Calculated properties

SnNiNa2O4 in P2/m, #10; r²SCAN; lattice constant a: 5.340 Å; lattice constant b: 3.131 Å; lattice constant c: 5.631 Å
FeNb4Ta3 in P4/mmm, #123, Mo substitutional on Nb (14-fold site), 1 out of 16; GGA-PBEsol; lattice constant a: 3.215 Å; lattice constant c: 12.85 Å; mean distance from the doped site to its 14 nearest neighbours: 2.911 Å; change in volume per atom: -0.448 %
pyroxene-type GaBiO3, As substitutional on Bi, 1 out of 8; r²SCAN; lattice constant a: 5.406 Å; lattice constant b: 5.108 Å; lattice constant c: 9.951 Å; mean distance from the doped site to its 4 nearest neighbours: 1.989 Å; change in volume per atom: -1.274 %
Ni8V in I4/mmm, #139; r²SCAN; lattice constant a: 7.417 Å; lattice constant c: 3.479 Å; density: 9.031 g/cm³; mean distance to the nearest neighbour: 2.457 Å; shortest distance between two atoms: 2.451 Å
PH4I in P4/nmm, #129, Ge substitutional on P, 1 out of 8; r²SCAN+D3(BJ); lattice constant a: 6.264 Å; lattice constant c: 4.713 Å; mean distance from the doped site to its 4 nearest neighbours: 1.527 Å; change in volume per atom: 2.124 %
InCa3NSb2 in Immm, #71; r²SCAN; lattice constant a: 4.615 Å; lattice constant b: 4.727 Å; lattice constant c: 15.93 Å
Y6GeTe3Se2 in C2/m, #12, Br substitutional on Te (site 1 of 2), 1 out of 9; r²SCAN; lattice constant a: 7.269 Å; lattice constant b: 12.56 Å; lattice constant c: 7.468 Å; mean distance from the doped site to its 6 nearest neighbours: 3.208 Å; change in volume per atom: -0.345 %
Ca2LaRuO6 in Pc, Na substituting for Ca (6-fold site), 1 in 8; r²SCAN (remark: not the ground state); lattice constant a: 5.581 Å; lattice constant b: 5.849 Å; lattice constant c: 9.781 Å; mean distance from the doped site to its 6 nearest neighbours: 2.302 Å; change in volume per atom: -0.778 %
TiZr2S6 in P-3m1, #164; r²SCAN+D3(BJ); lattice constant a: 3.592 Å; lattice constant c: 17.34 Å
NaNbO3 in Pmc21; r²SCAN; lattice constant a: 7.731 Å; lattice constant b: 5.498 Å; lattice constant c: 5.572 Å [experiment: a = 7.864, b = 5.631, c = 5.548 Å (diffraction, on the paper's own axes)]
In6P2As3Sb in P-4m2, #115; r²SCAN; lattice constant a: 4.329 Å; lattice constant c: 18.30 Å
HgGaTeI, sheet; r²SCAN; lattice constant a: 4.161 Å; height between the outermost atoms: 5.504 Å
SnS2 in R-3m, #166; HSE06+D3; lattice constant a: 3.648 Å; lattice constant c: 54.93 Å; density: 4.317 g/cm³; mean distance to the nearest neighbour: 2.557 Å; mean spacing of the layers: 6.104 Å [experiment: a = 3.64, c = 53 Å (rhombohedral R-3m); SnS2 (berndtite, P-3m1): density 4.5 g/cm³ (synthetic)]
CdZn4Se2Te3 in Cm, Sb substituting for Te (site 1 of 3), 5.56% Sb; r²SCAN; lattice constant a: 22.12 Å; lattice constant b: 4.224 Å; lattice constant c: 6.074 Å; mean distance from the doped site to its 4 nearest neighbours: 2.592 Å; change in volume per atom: -0.106 %
Pt3Nb2S8Se2 in P-3m1, #164, As substitutional on Se, 1 out of 6; r²SCAN+D3(BJ); lattice constant a: 3.500 Å; lattice constant c: 27.88 Å; mean distance from the doped site to its 3 nearest neighbours: 2.460 Å; change in volume per atom: -0.372 %
Ru3PtGa4 in R-3m; r²SCAN; lattice constant a: 4.256 Å; lattice constant c: 20.93 Å; density: 11.80 g/cm³; mean distance to the nearest neighbour: 2.571 Å; shortest distance between two atoms: 2.547 Å
LaGa in C2/c, Pb substituting for Ga, 1 in 14; r²SCAN; lattice constant a: 4.620 Å; lattice constant b: 11.56 Å; lattice constant c: 4.270 Å; mean distance from the doped site to its 2 nearest neighbours: 2.844 Å; change in volume per atom: 1.645 %
NiPd3Sb8 in R-3, #148; r²SCAN; lattice constant a: 9.129 Å; lattice constant c: 11.22 Å
CeSi2 in I41/amd, #141; r²SCAN; lattice constant a: 4.098 Å; lattice constant c: 14.12 Å [experiment: a = 4.156 Å (ThSi2 type, X-ray diffraction)]
CaLa4Se5 in I4/m, Te substituting for Se (next to 1 Ca and 5 La), 1 in 15; r²SCAN; lattice constant a: 9.646 Å; lattice constant c: 6.108 Å; mean distance from the doped site to its 6 nearest neighbours: 3.158 Å; change in volume per atom: 1.397 %
MoTaS3Te in Pm, #6; r²SCAN+D3(BJ); lattice constant a: 5.776 Å; lattice constant b: 3.283 Å; lattice constant c: 13.15 Å
BiPt12Mg3 in P4/mmm, #123, Zn substitutional on Pt (site 3 of 5), 1 out of 24; r²SCAN; lattice constant a: 3.980 Å; lattice constant c: 15.88 Å; mean distance from the doped site to its 12 nearest neighbours: 2.756 Å; change in volume per atom: -0.228 %
ordered SiS0.5Se1.5 in Cm, #8, I substitutional on Se (site 1 of 3), 1 out of 24; HSE06+D3; lattice constant a: 11.93 Å; lattice constant b: 5.789 Å; lattice constant c: 5.781 Å; mean distance from the doped site to its 2 nearest neighbours: 2.677 Å; change in volume per atom: 1.293 %
CeCu2In in Fm-3m; GGA-PBEsol; lattice constant a: 6.634 Å [experiment: a = 6.785 Å (MnCu2Al type)]